When KLiTe (P4/nmm) is measured, the volume is 30.12 Å³/atom (diffraction). Within DFT (PBE), KLiTe in P4/nmm, no. 129 is found to have an average volume per atom of 30.3 A^3/atom.
Measurements on GeBi2Te4 (R-3m) find a formation enthalpy of -149.8 kJ/mol (298 K, EMF). Within SCAN, GeBi2Te4 in I-4m2 (remark: doubtful: it includes the strain energy of another functional's geometry) is found to have an E_form of 0.00 eV atom⁻¹.
Within TPSS, MoSn in P213, no. 198 (remark: doubtful: it includes the strain energy of another functional's geometry) is found to have an E_form of 0.16 eV atom⁻¹.
Ba3HfTi2O9 in Pmm2 (-1.2% biaxial strain in the (100) plane) was studied in DFT (PBE), where its maximum distance from Ba to its first-shell neighbors equals 3.016 Å and its strain component in the direction normal to (100) equals 0.739 %.
Within DFT (PBEsol), Cd3HgS2Se2 in Pmm2 (-1.5% biaxial strain in the (100) plane) is found to have a cell parameter a of 4.288 Å, a unit cell dimension b of 4.160 Å, a c-axis lattice parameter of 11.72 Å, a density ρ of 6.038 g/cc, an average nearest-neighbor distance of 2.556 Å and a shortest center-to-vertex distance in the Hg coordination polyhedron of 2.548 Å.
MnFe7 in Cmmm, no. 65 was studied in DFT (PBEsol), where its cell parameter a equals 2.778 Å, its unit cell dimension b equals 3.930 Å, its c-axis lattice parameter equals 15.82 Å, its density ρ equals 8.575 g/cc, its average nearest-neighbor distance equals 2.406 Å and its shortest center-to-vertex distance in the Mn coordination polyhedron equals 2.406 Å.
In the lab, unstrained BiSI (Pnma) shows a volume of 29.62 Å³/atom (diffraction). demicheleite-(I) (BiSI) in Pnma (-4.5% uniaxial strain along [100]) was studied in DFT-LDA (remark: doubtful: it relaxed to a cell whose proportions differ from the given one's by over 8%), where its average volume per atom equals 27.8 A^3/atom.
NiAgCu2In2 in P-6m2, no. 187 (pressurized to 3 GPa) was studied in DFT (PBE), where its cell parameter a equals 4.493 Å, its c-axis lattice parameter equals 5.435 Å, its density ρ equals 9.146 g/cc, its average nearest-neighbor distance equals 2.592 Å, its shortest center-to-vertex distance in the Cu coordination polyhedron equals 2.589 Å and its maximum distance from Cu to its first-shell neighbors equals 2.959 Å.
K2LaV2O7 in P21/m, no. 11 was studied in PBE+U, where its magnetization M equals 0.08 Bohr magnetons per atom.
Within PBEsol+SOC, cubic silver(I) oxide in Pn-3m, no. 224 is found to have a minimum optical phonon frequency ω_min at the Γ point (imaginary modes negative) of 42.81 cm^-1.
In the lab, SnO2 (P42/mnm) shows a volume of 11.91 Å³/atom (diffraction). Within DFT (PBE), rutile tin dioxide in P42/mnm, no. 136 is found to have an average volume per atom of 12.7 A^3/atom.
ordered Ta0.5Nb0.5N in P-6m2, no. 187 (uniaxially strained by -1% along [0001]) was studied in optB88-vdW, where its ΔE vs. the undeformed cell equals 2.675 meV atom⁻¹ and its uniaxial stress (tension positive) equals -7.541 GPa.
Within DFT (PBE), a sheet of HfSeTe (on the lattice of MoSeTe) is found to have a density of states within about 0.2 eV of the Fermi energy of 0.307 states/eV per atom.
ordered W0.5Mo0.5SSe in P3m1, no. 156 (uniaxial ε_[11-20] = +2%, ε⊥ = 0) was studied in PBE+D3(BJ), where its average nearest-neighbor distance equals 2.457 Å, its shortest center-to-vertex distance in the Mo coordination polyhedron equals 2.404 Å and its maximum distance from Mo to its first-shell neighbors equals 2.534 Å.
An ultrathin sheet of ordered W0.5Mo0.5Se2 (lattice fixed to that of WMoS4) was studied in DFT-LDA, where its calculated minimum direct band gap equals 1.404 eV.
ordered Sc0.5Al0.5N in C2/m, no. 12 (uniaxially strained by -2% along [001]) was studied in DFT (PBE), where its calculated band gap equals 0.64 eV.
When NaMgF3 (Pnma) is measured, the volume is 11.15 Å³/atom (50 K, diffraction). sodium magnesium fluoride in Pm-3m, no. 221 was studied in DFT (PBE), where its average volume per atom equals 12.7 A^3/atom.
LiCuTi4S8 in F-43m, no. 216 (uniaxially strained by -2% along [111]) was studied in DFT (r2SCAN), where its ΔE vs. the undeformed cell equals 2.275 meV atom⁻¹ and its uniaxial stress (tension positive) equals -2.015 GPa.
Within DFT (PBEsol), RuCoNi2 in R3m, no. 160 (lattice fixed to that of FeCoNi2) is found to have an average nearest-neighbor distance of 2.345 Å and an average first-shell bond length around the Ru site of 2.534 Å.
TaVN2 in P3m1, no. 156 was studied in DFT-LDA, where its density of states within about 0.2 eV of the Fermi energy equals 0.454 states/eV per atom and its average band velocity magnitude at EF equals 2.557 10⁵ m/s.
Within GFN1-xTB (tight binding), In6P5N in P31m (remark: without LO-TO splitting) is found to have a highest phonon wavenumber at q = 0 (without LO–TO splitting) of 392 cm^-1.
MgAuZn2 in Fm-3m, no. 225 was studied in DFT (PBEsol), where its cell parameter a equals 6.282 Å, its density ρ equals 9.431 g/cc and its average nearest-neighbor distance equals 2.720 Å.
ordered Ge0.25Si0.75 in P-4m2, no. 115 was studied in DFT (PBE), where its elastic modulus C33 equals 141.0 GPa, its elastic modulus C44 equals 70.16 GPa, its polycrystalline Poisson's ratio ν (Hill average) equals 0.211, its calculated Vickers hardness (empirical relation) equals 8.860 GPa, its longitudinal acoustic velocity (polycrystalline average) equals 7.230 km/s and its speed of sound (shear waves, polycrystal) equals 4.378 km/s.
A sheet of CrOF was studied in DFT (PBEsol), where its mh* (harmonic average over directions) equals 0.647 mₑ and its largest local magnetic moment (spin contribution) equals 2.385 Bohr magnetons.
Within PET-OMat-S (machine-learned potential), Ti2NbAl5 in Pmm2, no. 25 (-2% equibiaxial strain in (100)) is found to have an average volume per atom of 15.8 A^3/atom.
Within r²SCAN+D3(BJ), Mg3AsBi in Cmme, no. 67 (pressurized to 1 GPa) is found to have a density of states within about 0.2 eV of the Fermi energy of 0.234 states/eV per atom.
Within DFT (PBE), HfZrWC in P-6m2, no. 187 is found to have a density of states within about 0.2 eV of the Fermi energy of 0.897 states/eV per atom.
Within rSCAN, an ultrathin sheet of MgPbO2 (biaxially strained in plane by -3%) (remark: doubtful) is found to have an electron affinity χ of 1.12 eV.
Within RPBE, B2NP in P3m1, no. 156 (remark: without LO-TO splitting) is found to have a highest phonon wavenumber at q = 0 (without LO–TO splitting) of 963 cm^-1.
NiCoC2O6 in R-3, no. 148 was studied in PET-OMat-S (machine-learned potential), where its average volume per atom equals 9.5 A^3/atom.
Zr2TiSiO8 in I-4m2, no. 119 was studied in rigid-ion Morse (force field), where its elastic modulus C44 equals 57.32 GPa, its polycrystalline Poisson's ratio ν (Hill average) equals 0.339, its longitudinal acoustic velocity (polycrystalline average) equals 8.630 km/s, its speed of sound (shear waves, polycrystal) equals 4.256 km/s and its Debye temperature from elastic constants equals 627.7 K.
VMo2Mn6Ni3 in R-3m was studied in DFT (PBE), where its average volume per atom equals 12.0 A^3/atom.